Computed values

Compound & Symmetry & System & Theory & Remark & Computed band gap [eV] & experiment \\
\hline
monoclinic NaTaN2 & P2/c, no. 13 & - & DFT-HSE06 & - & 2.33 & - \\
orthorhombic SrCdSnSe4 & Ama2, no. 40 & - & DFT-HSE06 & - & 2.52 & SrCdSnSe4 (orthorhombic): band gap 1.54 eV \\
orthorhombic indium sulfide iodide & Pmmn, no. 59 & - & DD-RSH-CAM with spin-orbit coupling & - & 2.64 & - \\
PrAu2In & Fm-3m & - & DFT-r2SCAN & 4f levels left out & 0.00 & - \\
Cs2TeS2 & Imm2 & - & DFT-r2SCAN & - & 1.38 & - \\
TbPd2P2 & P-3m1 & - & DFT-r2SCAN & 4f levels left out & 0.00 & - \\
MgAl2S4 & Pnma & - & GW (G₀W₀@r²SCAN) & - & 4.83 & band gap 4.14 eV (single crystal, 300 K, optical energy gap) \\
NiAs-type vanadium phosphide & - & spin-unpolarized & DFT-r2SCAN & - & 0.00 & - \\
rock-salt CaO & Fm-3m & - & DD-r²SCANH & - & 6.73 & band gap 7.0 eV \\
tetragonal neodymium dititanate & I4/mmm, no. 139 & - & DFT-HSE06 & 4f levels left out & 3.87 & - \\
cubic KNaMg2H6 & Fm-3m, no. 225 & - & DFT-HSE06 & - & 3.87 & - \\
SrCaZnBiAs & Cmc21 & - & DFT-HSE06 & - & 0.48 & - \\